{"formula": "monoclinic S6SnZn4", "sg": "#9", "xc": "PBE", "volume [Å³ per atom]": 22.6}
{"formula": "Ga7Sb6As", "sg": "R3m", "xc": "PET-OMAD-S (machine-learned potential)", "volume [Å³ per atom]": 27.7}
{"formula": "HfSSe", "sg": "C2/m", "case": "at 3 GPa", "xc": "PET-MAD-S 1.6+D3(BJ) (machine-learned potential)", "volume [Å³ per atom]": 22.1}
{"formula": "VCrIr2B2", "sg": "P-62m", "xc": "PBE", "volume [Å³ per atom]": 10.9}
{"formula": "SnSiO4", "sg": "P2", "xc": "PBEsol", "volume [Å³ per atom]": 17.4}
{"formula": "orthorhombic FeMnNi", "sg": "#42", "case": "[100] axis strained uniaxially by +2%", "xc": "PET-OMat-S (machine-learned potential)", "remark": "doubtful: it relaxed to a cell whose proportions differ from the given one's by over 8%", "volume [Å³ per atom]": 11.4}
{"formula": "kieserite (H2MgO5S)", "experiment": "volume = 9.89 Å³/atom (diffraction)", "xc": "r²SCAN", "volume [Å³ per atom]": 9.9}
{"formula": "half-Heusler ScAuSn", "sg": "F-43m", "experiment": "volume = 22.04 Å³/atom (diffraction)", "xc": "PBEsol", "volume [Å³ per atom]": 22.2}
{"formula": "cubic B6Ca", "sg": "#221", "experiment": "volume = 10.17 Å³/atom (diffraction)", "xc": "PBE", "volume [Å³ per atom]": 10.2}
{"formula": "Pb3HgVP4", "sg": "P-43m", "xc": "PBEsol", "volume [Å³ per atom]": 26.7}
{"formula": "tetragonal Cu2MgO4", "sg": "#88", "xc": "WC", "volume [Å³ per atom]": 9.7}
{"formula": "β-Ge3N4", "sg": "#176", "case": "(0001) in-plane biaxial strain of +2%", "xc": "PET-OMAD-S (machine-learned potential)", "volume [Å³ per atom]": 12.8}